Computed values

## ordered Mg0.5Cd0.5S0.5Se0.5 (No. 160), biaxially strained by -2.25% in the (0001) plane
DFT-PBEsol results
volume per atom: 24.7 Å³/atom

## ordered Mg0.25Cd0.75Te (No. 156)
DD-r²SCANH results
theoretical smallest direct gap: 2.295 eV

## La6BiPSe4 (No. 12)
DFT-r2SCAN results
volume per atom: 29.8 Å³/atom

## InSiTe2S (No. 5), pressurized to 0.5 GPa
Hartree-Fock results
theoretical smallest direct gap: 6.776 eV

## ordered Rb0.5K0.5TlBrCl (No. 10)
DFT-PBEsol results
transverse sound velocity vt of the polycrystalline aggregate: 1.303 km s⁻¹
elastic Debye temperature θD: 133.2 K

## loellingite iron diarsenide
MN12-SX results
theoretical smallest direct gap: 1.904 eV

## Sn3SiGe4 (R3m)
DFT-PBEsol results
lowest Γ-point phonon frequency excluding acoustic modes (imaginary reported as negative): 31.78 cm⁻¹

## aluminium niobate (No. 216)
DFT-HSE06 results
formation enthalpy: -2.97 eV/atom

## CaCdSi2N4 (No. 82)
DFT-PBEsol results
elastic Debye temperature θD: 580.1 K

## Y6InSnC2 (No. 225), using the Y6SnGeC2 cell parameters
DFT-r2SCAN results
remark: without LO-TO splitting
highest Γ-point phonon frequency: 509 cm⁻¹

## LaSc2S3 (No. 164)
DFT (LDA) results
formation enthalpy: -2.19 eV/atom

## CrCuTe4 (No. 10), under biaxial strain of +3% in the (100) plane, other dimensions fixed
DFT-HSE06 results
density of states within about 0.2 eV of the Fermi energy: 0.161 states/eV per atom
spin polarization ratio near the Fermi energy: 40.01 %
largest atomic spin magnetic moment: 3.478 Bohr magnetons
E_strain: 13.10 meV per atom
average in-plane stress (tensile positive): 2.429 GPa

## NaLi2Zr3Rh3Sn3 (Imm2)
DFT-HSE06 results
theoretical E_gap: 1.71 eV

## CsCl-type iron monosilicide, biaxially strained by +3% in the (001) plane
DFT-PBEsol results
remark: without LO-TO splitting
highest Γ-point phonon frequency: 290 cm⁻¹
experiment: unstrained FeSi (cubic, P213): highest zone-centre phonon 466 cm⁻¹ (single crystal, 20 K, infrared reflectivity with Kramers-Kronig analysis)

## Zr2InN (No. 160)
mBEEF results
volume per atom: 17.3 Å³/atom

## AuCu (No. 221)
DFT (LDA) results
remark: doubtful: it includes the strain energy of another functional's geometry
formation enthalpy: -0.04 eV/atom
experiment: AuCu (phase not stated): formation enthalpy -4.46 kcal/mol (298.15 K)

## Na2LaBiSe4 (No. 10)
optB88-vdW results
volume per atom: 28.1 Å³/atom

## PtAg2Au (No. 123)
PET-OMAD-S (machine-learned potential) results
highest Gamma-point phonon wavenumber of the calculated cell: 189.3 cm⁻¹

## Ba2BN2H (No. 166)
PET-MAD-S 1.6 (machine-learned potential) results
volume per atom: 21.7 Å³/atom

## NiCu3 (Cmmm)
AM05 results
formation enthalpy: 0.02 eV/atom

## Cd3Zn3S4Se2 (No. 156)
Stillinger-Weber (force field) results
VRH shear modulus G: 36.73 GPa
Young's modulus (Voigt–Reuss–Hill average): 93.72 GPa
C11: 123.2 GPa
C12: 44.63 GPa
C13: 41.51 GPa
C33: 125.1 GPa

## Zn2TiSnO6 (No. 146)
DD-r²SCANH+SOC results
theoretical E_gap: 5.22 eV

## SnGeP2 (I-42d)
DFT-r2SCAN results
volume per atom: 22.8 Å³/atom

## ordered AgGaS1.5Se0.5 (No. 5)
HISS results
theoretical E_gap: 2.64 eV

## RuWO4 (No. 109)
DFT-HSE06 results
theoretical E_gap: 0.98 eV

## CeCoGe3 (No. 107), -0.5% axial strain in the [100] direction
PET-OMat-S (machine-learned potential) results
volume per atom: 18.2 Å³/atom
experiment: unstrained CeCoGe3 (I4mm): volume 18.34 Å³/atom (diffraction)

## ScCuGa2 (No. 166)
PET-MAD-S 1.6 (machine-learned potential) results
remark: without LO-TO splitting
highest Γ-point phonon frequency: 246 cm⁻¹

## Cd5HgS4Se2 (No. 5)
r²SCAN+D3(BJ) results
electron band mass: 0.17 mₑ

## Li2SrTiO4 (No. 121)
LDA+U results
lowest Γ-point phonon frequency excluding acoustic modes (imaginary reported as negative): 196.5 cm⁻¹

## Mg2ZnBe3As3H3 (R3)
DFT-PBEsol results
ρ: 4.006 g/cm³
⟨dNN⟩: 1.824 angstrom
cell parameter a: 6.342 angstrom
unit-cell parameter c: 13.16 angstrom
average distance between Mg and its 3 nearest neighbours: 2.127 angstrom
average distance between Zn and its 3 nearest neighbours: 2.247 angstrom

## Zr3S3SeTe2 (No. 157)
r²SCAN+D3(BJ) results
remark: without LO-TO splitting
highest Γ-point phonon frequency: 300 cm⁻¹

## Zr4CN3 (No. 65)
DFT-HSE06 results
remark: doubtful: it includes the strain energy of another functional's geometry
formation enthalpy: -1.72 eV/atom